| crystal | space group | case | experiment | method | remark | formation energy from the elements [eV/atom] |
|---|---|---|---|---|---|---|
| beta-strontium disilicide | - | - | formation enthalpy -120.9 kJ/mol (298 K, Knudsen effusion mass spectrometry and weight loss) | rev-vdW-DF2 | doubtful: it includes the strain energy of another functional's geometry | -0.41 |
| Al4GaAs3Sb2 | R3m | - | - | MACE-MPA-0 (machine-learned potential) | - | -0.30 |
| K2LiAs | Cmcm, #63 | - | - | DFT-PBE | - | -0.47 |
| Sb2Te3 | R-3m | sheet, 1 layer | - | PBEsol+D3(BJ) | doubtful: it includes the strain energy of another functional's geometry | 0.05 |
| Ga6P5N | P31m, #157 | - | - | MACE-MPA-0 (machine-learned potential) | - | -0.36 |
| Sb4SSeTe4 | Cm, #8 | isolated sheet, 1-layer | - | PBE+D3(BJ) | - | -0.08 |
| YScInN3 | P2/m, #10 | - | - | revTPSS | doubtful: it includes the strain energy of another functional's geometry | -1.16 |
| CaH4CdO4 | P2/m | - | - | r²SCAN+D4 | doubtful: it includes the strain energy of another functional's geometry | -1.62 |
| Ba2SrTi3O9 | P-3m1 | - | - | DFT (LDA) | - | -3.53 |
| Cu2WS2Se2 | P2, #3 | isolated sheet, 1-layer | - | PBE+D3(BJ) | - | -0.23 |
| KNaSb2O6 | R3, #146 | - | - | DFT-PBEsol | - | -1.71 |
| VW2SiGe5 | Cm, #8 | - | - | DFT-PBE | - | 0.00 |
| Sr2TiSnO6 | I4/m, #87 | - | - | revPBE | - | -2.56 |
| HfZrN2Cl2 | C2/m, #12 | isolated sheet, 1-layer | - | PET-OMat-S+D3(BJ) (machine-learned potential) | - | -2.05 |
| Ba3Sr | Fm-3m | - | - | DFT-PBE | - | 0.00 |
| ZrGa3 | I4/mmm, #139 | - | - | DFT-PBE | - | -0.49 |
| Mo3SnTe8 | Pm, #6 | - | - | MACE-MPA-0 (machine-learned potential) | doubtful: it includes the strain energy of another functional's geometry | -0.13 |
| body-centered tetragonal lithium nitridoborate | - | - | Li3BN2 (P42/mnm): formation enthalpy -534.5 kJ/mol (high-temperature oxide melt drop solution calorimetry) | DFT-r2SCAN | doubtful: it includes the strain energy of another functional's geometry | -0.93 |
| CsPbBr2Cl | P4/mmm, #123 | - | - | DFT (LDA) | - | -1.55 |
| TiP2O7 | Pa-3 | - | - | MACE-MPA-0 (machine-learned potential) | - | -2.65 |
| PtAuSn8 | C222, #21 | - | - | DFT-PBEsol | - | -0.23 |
| ScCu2InO4 | P-3m1, #164 | - | - | revPBE | doubtful: it includes the strain energy of another functional's geometry | -1.60 |
| Cd2AlIn3O8 | R-3m, #166 | - | - | DFT-PBE | - | -1.67 |
| SiGe3 | Cmcm, #63 | - | - | SevenNet-0 (machine-learned potential) | - | -0.02 |
| Sr3CdIrO6 | R-3c, #167 | - | - | MACE-MPA-0 (machine-learned potential) | - | -2.13 |
| Ti4Ru2C3N3 | Pm, #6 | - | - | DFT-PBE | - | -0.60 |
| Na3LiH4 | Pm-3m, #221 | - | - | DFT-PBEsol | - | -0.23 |
| TiW3Fe8 | P3m1, #156 | - | - | PET-OMat-S (machine-learned potential) | - | -0.08 |
| Cd2HfSiO6 | Cm, #8 | - | - | revPBE | - | -1.86 |
| W3Au | Fm-3m, #225 | - | - | RPBE | - | 0.57 |
| Al3Ga2P4Sb | Cm, #8 | - | - | DFT-PBE | - | -0.42 |
| C40 tungsten disilicide | - | - | WSi2 (I4/mmm): formation enthalpy -22.168 kcal/mol (298 K) | PET-OMat-S (machine-learned potential) | - | -0.26 |